Calculated properties

Crystal & Symmetry & System & Functional & V/N [Å3/atom] & lab value \\
\hline
alpha-quartz SiO2 & P3221 & - & CHGNet 0.3.0 (machine-learned potential) & 13.8 & volume 12.58 Å³/atom (298 K, diffraction) \\
PbF2 & P41212 & - & PET-MAD-S 1.6 (machine-learned potential) & 18.0 & PbF2 (Fm-3m): volume 17.38 Å³/atom (diffraction) \\
W2MoSi6 & C222 & -0.8% biaxial strain in the (100) plane & PET-MAD-S 1.6 (machine-learned potential) & 13.1 & - \\
VTi & P$\bar{6}$m2 & - & DFT-PBE & 15.5 & - \\
zinc telluride & P6$_{3}$mc & - & DFT-PBEsol & 28.0 & ZnTe (F-43m): volume 28.22 Å³/atom (diffraction) \\
Pt$_{7}$HfSi$_{8}$ & Pm & - & DFT-PBEsol & 15.3 & - \\
Ti$_{2}$LaKO$_{6}$ & P4/mmm & - & PET-OMat-S (machine-learned potential) & 12.2 & - \\
Zn$_{2}$AsF & R3m & under an applied pressure of 10 GPa & MACE-MPA-0 (machine-learned potential) & 14.5 & - \\
ordered ZnS$_{0.2}$Se$_{0.4}$Te$_{0.4}$ & Imm2 & uniaxial strain ε = -0.8% along [100] & DFT-r2SCAN & 24.2 & - \\
RuCo$_{2}$Nb & P4/mmm & - & DFT-r2SCAN & 12.7 & - \\
ordered Si$_{0.5}$Ge$_{0.5}$ & Ama2 & - & MACE-MPA-0 (machine-learned potential) & 21.7 & - \\
Ni$_{4}$CoSi$_{10}$ & R$\bar{3}$m & under an applied pressure of 3 GPa & GFN1-xTB (tight binding) & 14.3 & - \\
ordered GaTe$_{0.5}$Se$_{0.5}$ & P$\bar{6}$m2 & - & rVV10 & 28.5 & - \\
diopside (calcium magnesium metasilicate) & - & - & SevenNet-l3i5 (machine-learned potential) & 11.4 & volume 10.98 Å³/atom (diffraction) \\
lithium persulfide & P6$_{3}$/mmc & - & DFT-PBEsol & 15.8 & - \\
FeVP$_{2}$S$_{6}$ & C2 & under an applied pressure of 3 GPa & rVV10 & 18.2 & - \\
TaNb$_{2}$TiC$_{4}$ & P2/m & - & DFT-PBE & 11.0 & - \\
Nb$_{2}$CaSe$_{6}$ & P4$_{2}$/mnm & - & SevenNet-0 (machine-learned potential) & 27.2 & - \\
bracewellite (HCrO$_{2}$) & - & - & MACE-MPA-0 (machine-learned potential) & 8.4 & HCrO2 (Pmn21): volume 7.82 Å³/atom (diffraction) \\
antifluorite magnesium stannide & - & - & DFT-r2SCAN & 25.6 & volume 25.80 Å³/atom (diffraction) \\
indium monotelluride & R3m & - & PBE+D3(BJ) & 35.2 & InTe (Fm-3m): volume 29.22 Å³/atom (diffraction) \\
ordered TiGa$_{0.5}$Al$_{0.5}$ & Cmmm & - & DFT-PBEsol & 15.5 & - \\
Ba2SrTi3O9 & Cmmm & at 4 GPa & DFT-r2SCAN & 12.3 & - \\
μ-Co$_{6}$Ta$_{7}$ & - & - & DFT-PBEsol & 13.8 & - \\